Simulation summary

Task: estimate the r2SCAN meta-GGA result for orthorhombic HfLi2O3 in Immm.
Answer: enthalpy of formation -3.00 eV atom⁻¹
In experiments on HfLi2O3 (monoclinic, C2/c), the formation enthalpy is -1774 kJ/mol (298 K).

Task: estimate the r2SCAN+rVV10 result for tetragonal SnGe2Si2 in I-4.
Answer: mean atomic volume 23.5 Å³ per atom

Q: What does r2SCAN meta-GGA give for orthorhombic CoHoC2 in Amm2?
A: The mean atomic volume is 11.7 Å³ per atom.

Task: estimate the the study of adsorption in HSE06+D4 (starting from r2SCAN's structures) result for the (0001) surface of AgAl4 in R-3m.
Answer: ΔE_O* (HSE06+D4) -2.09 eV

Q: What does r2SCAN meta-GGA give for the (111) surface of Pb4Ti2Ta2O13 in C2221?
A: The surface energy per unit area is 0.88 J m-2.

Q: What does r2SCAN meta-GGA give for the (1 1 2) face of tetragonal GaRu2Sc in P4/mmm?
A: The surface energy per unit area is 2.03 J m-2.

Task: estimate the r2SCAN meta-GGA result for the (3 1 1) face of cubic AlTc2Ti in Fm-3m.
Answer: surface energy per unit area 2.24 J m-2

Task: estimate the HSE06 hybrid DFT result for beta-TeO2 in Pbca.
Answer: calculated direct band gap 3.61 eV, calculated energy gap including spin-orbit interaction 3.53 eV, mass per unit volume 5.32 g cm⁻³ and signed distance to the hull of all other phases (positive above) 5 meV/atom
When TeO2 (Pbca) is measured, the optical gap is 3.7 eV (optical absorption) and the density is 5.7514 g/cm³ (tellurite, 298 K, X-ray diffraction).

Q: What does HSE06 hybrid DFT give for tetragonal AlLaLiPN4 in I-4?
A: The mean atomic volume is 11.6 Å³ per atom.

Q: What does r2SCAN meta-GGA give for tetragonal Al4Cu9Sr in I4/mcm?
A: The calculated band-gap energy is 0.00 eV.

Q: What does r2SCAN meta-GGA give for KCuZnTiSe3S in Ama2?
A: The mass per unit volume is 3.90 g cm⁻³, the signed distance to the hull of all other phases (positive above) is 33 meV/atom and the energy of cohesion is 3.77 eV atom⁻¹.

Q: What does HSE06 hybrid DFT give for hexagonal PbS in P6_3/mmc?
A: The calculated band-gap energy is 0.58 eV.
As measured, PbS (phase not stated) has a band gap of 0.4 eV (195 K).

Q: What does HSE06 hybrid DFT give for tetragonal Al2BiTe4 in P-4n2?
A: The calculated band-gap energy is 1.34 eV.

Task: estimate the r2SCAN+rVV10 result for monoclinic Sc2AuAgO4 in P2/c.
Answer: G-modulus 43 GPa and Young's modulus 117 GPa

Q: What does HSE06 hybrid DFT give for tetragonal InLaN2 in I-42d?
A: The calculated band-gap energy is 2.14 eV.

Task: estimate the r2SCAN meta-GGA result for triclinic AlGeO6As in P1.
Answer: enthalpy of formation -2.00 eV atom⁻¹

Q: What does r2SCAN+rVV10 give for monoclinic BeRbCsSiTe4 in C2?
A: The mass per unit volume is 4.36 g cm⁻³, the signed distance to the hull of all other phases (positive above) is 17 meV/atom and the energy of cohesion is 3.26 eV atom⁻¹.

Q: What does r2SCAN meta-GGA give for a V_Ga^× center in monoclinic Al6Ga5Mg2Li11O24 in C2/m (Ga-rich)?
A: The ΔE_f is 8.92 eV.

Q: What does r2SCAN+U give for cubic Co2Mg7O9 in Fm-3m?
A: The bulk modulus K is 172 GPa.

Task: estimate the scattering in proportion to the density of states in r2SCAN with spin-orbit coupling result for tetragonal Al4LiCsSb2Te4 in I-4m2 (temperature: 300, doping: 20).
Answer: Seebeck coefficient at 300 K and an electron concentration of 10²⁰ cm⁻³ with a scattering rate proportional to the density of states -14 uV/K and Seebeck coefficient α at 300 K for 10²⁰ cm⁻³ hole doping with relaxation time τ ∝ 1/DOS 94 uV/K

Task: estimate the r2SCAN meta-GGA result for tetragonal MoCaBa2O6 in I4/m.
Answer: calculated direct band gap 2.59 eV

Q: What does r2SCAN+rVV10 give for orthorhombic GaCuTeS in I2_12_12_1?
A: The shallow-donor binding energy in the hydrogenic effective-mass approximation is 11.7 meV, the hydrogenic donor radius is 50.6 Å and the static relative permittivity ε_r screening a point charge is 12.2.

Q: What does r2SCAN+rVV10 give for tetragonal Sr4BaO5 in I4/m?
A: The magnetization M is 0.00 μ_B/atom.

Task: estimate the the study of adsorption in HSE06+D4 (starting from r2SCAN's structures) result for the (2 0 1) face of monoclinic Ga6La in C2/m.
Answer: ΔE_O* (HSE06+D4) -0.73 eV

Task: estimate the r2SCAN+rVV10 result for triclinic Sb4AsN35 in P1.
Answer: mass per unit volume 2.99 g cm⁻³, signed distance to the hull of all other phases (positive above) 630 meV/atom and energy of cohesion 3.95 eV atom⁻¹

Q: What does r2SCAN+rVV10 give for tetragonal WTa8 in I4/mmm?
A: The surface energy weighted by Wulff facet area fractions is 3.02 J m-2, the Wulff area fraction of the main facet family is 36 %, the equilibrium morphology flatness is 1, the elongation of the Wulff polyhedron is 1.03, the sphericity Ψ of the equilibrium particle shape is 0.96 and the formation energy at a particle size of 5 nm is 0.395 eV atom⁻¹.

Q: What does HSE06 hybrid DFT give for tetragonal Ta2CsO5F in I-4m2?
A: The calculated band-gap energy is 5.14 eV.

Q: What does r2SCAN+rVV10 give for monoclinic BiSb3S6 in P2_1/m?
A: The mass per unit volume is 5.10 g cm⁻³, the signed distance to the hull of all other phases (positive above) is 22 meV/atom and the energy of cohesion is 3.27 eV atom⁻¹.

Q: What does r2SCAN meta-GGA give for cubic Pb2Pd6B in Fm-3m?
A: The bulk modulus K is 136 GPa.

Task: estimate the GGA-PBEsol result for cubic Rh8H7 in Fm-3m.
Answer: mass per unit volume 11.06 g cm⁻³, signed distance to the hull of all other phases (positive above) 43 meV/atom and DOS at the Fermi level 1.31 per eV per atom

Q: What does r2SCAN+U+rVV10 give for triclinic Co8(HPO2Cl)(H2PO2)7Cl8·8H2O in P1?
A: The bulk modulus K is 21 GPa.

Task: estimate the HSE06 hybrid DFT result for NaIrSeS in P3m1.
Answer: calculated direct band gap 2.16 eV and calculated energy gap including spin-orbit interaction 2.02 eV